Computed values

At the WC level, ordered Ta0.25Nb0.75Sb (Pmm2) shows a volume of 21 Å³/atom. In the lab, unstrained LaAlO3 (Pm-3m) shows a volume of 11.11 Å³/atom (diffraction). At the PBE level, LaAlO3 (I4/mcm) (+2% uniaxial strain along [001]) shows a volume of 11 Å³/atom. At the PET-OMat-S (machine-learned potential) level, Cu5Ni4Co (P-6m2) (-1.5% equibiaxial strain in (0001)) shows a volume of 11 Å³/atom. At the MACE-MPA-0 (machine-learned potential) level, ordered Sn0.5Si0.5C (P-4m2) shows a volume of 13 Å³/atom. At the PET-MAD-S 1.6 (machine-learned potential) level, Zn3InAlO6 (R3m) (at 6 GPa) shows a volume of 11 Å³/atom. According to PBEsol, Co2BeSi (Fm-3m) has a volume of 9 Å³/atom. At the PET-MAD-S 1.6+D3(BJ) (machine-learned potential) level, Sc5InN6 (C2/m) shows a volume of 11 Å³/atom. As measured, GeO2 (P42/mnm) has a volume of 9.22 Å³/atom (diffraction). According to PBEsol, α-PbO2-type GeO2 (Pbcn) has a volume of 9 Å³/atom. Experiment gives unstrained TaInO4 (P2/c) a volume of 11.98 Å³/atom (diffraction). According to PBE, TaInO4 (Cmmm) (+2% equibiaxial strain in (100)) has a volume of 13 Å³/atom. According to PET-MAD-S 1.6 (machine-learned potential), Mo6TaTi (P4/mmm) (at p = 6 GPa) has a volume of 15 Å³/atom. At the PET-MAD-S 1.6 (machine-learned potential) level, PbSiGe2 (P-4m2) shows a volume of 26 Å³/atom. At the PBE level, BiGaNi2 (Pmn2_1) shows a volume of 16 Å³/atom. In the lab, BN (P63/mmc) shows a volume of 9.04 Å³/atom (diffraction). At the LDA level, hexagonal BN shows a volume of 9 Å³/atom. In the lab, Bi2Se3 (R-3m) shows a volume of 28.38 Å³/atom (diffraction). According to MACE-MPA-0+D3(BJ) (machine-learned potential), rhombohedral Bi2Se3 (R-3m) has a volume of 28 Å³/atom. At the PBEsol level, GaInScN3 (P3m1) shows a volume of 11 Å³/atom. At the PBEsol level, MoGe2C3 (P6_3mc) shows a volume of 12 Å³/atom. Experiment gives TiO2 (P42/mnm) a volume of 10.41 Å³/atom (diffraction). According to optB88-vdW, TiO2 (P6_222) has a volume of 20 Å³/atom. In experiments on In3Lu (Pm-3m), the volume is 23.59 Å³/atom (diffraction). According to PBEsol, In3Lu (Pm-3m) has a volume of 23 Å³/atom. At the PBEsol level, AuPtFe6 (P4/mmm) shows a volume of 13 Å³/atom. At the PBEsol level, HfWZrC3 (P3m1) shows a volume of 12 Å³/atom. According to GFN1-xTB (tight binding), ZrSi5N8 (R-3m) has a volume of 9 Å³/atom. According to rVV10, CdCu2SiO4 (P4mm) has a volume of 11 Å³/atom. According to r2SCAN, W3C (Pnma) (-1.6% biaxial strain in the (010) plane) has a volume of 13 Å³/atom. At the GFN1-xTB (tight binding) level, ordered Sn0.25Si0.25Ge0.5 (P-4m2) shows a volume of 25 Å³/atom.